Computed values

Compound & Space group & Case & Theory & Remark & Atomic volume [Å³/atom] & experimental value \\
\hline
Al3SSe2 & Cm & - & DFT-LDA & - & 23.1 & - \\
GeO2Pb & Cm & at 8 GPa & rev-vdW-DF2 & - & 14.8 & - \\
Al3As2P & P3m1 & +1.5% biaxial strain in the (11-20) plane & PET-MAD-S 1.6 (machine-learned potential) & - & 22.6 & - \\
Al6AsP5 & P-4m2 & at 2 GPa & DFT (PBE) & - & 20.8 & - \\
AgAuCu2Sn2 & I4mm & - & PET-OMat-S (machine-learned potential) & - & 18.7 & - \\
Cl6Cs2CuSc & P-3m1 & -1.5% biaxial strain in the (11-20) plane & SevenNet-l3i5 (machine-learned potential) & - & 29.3 & - \\
HfSSe & C2/m & - & rev-vdW-DF2 & - & 23.4 & - \\
Ge3N4O2Si & P1 & -1.6% uniaxial strain along [010] & DFT (PBE) & - & 13.6 & - \\
N4Si2Zr & P2_1/m & - & DFT (PBEsol) & - & 12.4 & - \\
ordered Ga0.25Al0.75N & Cm & +2.4% biaxial strain in the (001) plane & PET-OMat-S+D3(BJ) (machine-learned potential) & - & 11.0 & - \\
CuGaTe2 & I4_1/amd & - & DFT (PBEsol) & - & 21.9 & - \\
ordered HgS0.5Se0.5 & R3m & - & PET-OMat-S (machine-learned potential) & - & 28.9 & - \\
BIn5N6 & P31m & - & GFN1-xTB (tight binding) & - & 15.0 & - \\
Ba2O9SrTi3 & Cmmm & +1.5% biaxial strain in the (001) plane & rigid-ion Morse (force field) & - & 12.8 & - \\
ordered Sn0.3Ge0.4Si0.3 & Cm & - & r2SCAN meta-GGA & - & 25.1 & - \\
Al2As2GaP & Immm & at 2 GPa & r2SCAN meta-GGA & - & 17.4 & - \\
AsB3GaN3 & Pmm2 & - & PBE+D3(BJ) & - & 12.3 & - \\
AlGaAs2 & P-4m2 & -1.6% biaxial strain in the (001) plane & PET-OMat-S (machine-learned potential) & - & 23.2 & - \\
Al3N3O4Ti2 & I-4m2 & at 8 GPa & DFT (PBEsol) & - & 10.3 & - \\
rhombohedral BaO3Ti & - & - & rigid-ion Morse (force field) & doubtful & 12.8 & volume = 12.84 Å³/atom (diffraction) \\
Ge5Sn & P2/m & - & DFT (PBEsol) & - & 24.8 & - \\
In2Al3P2As3 & R3m & - & DFT (PBEsol) & - & 23.8 & - \\
BaO6SrZr2 & Imm2 & -3% biaxial strain in the (010) plane & rigid-ion Morse (force field) & - & 13.8 & - \\
CaSe2 & I4/mmm & +2% uniaxial strain along [001] & PBEsol+D3 & - & 24.6 & - \\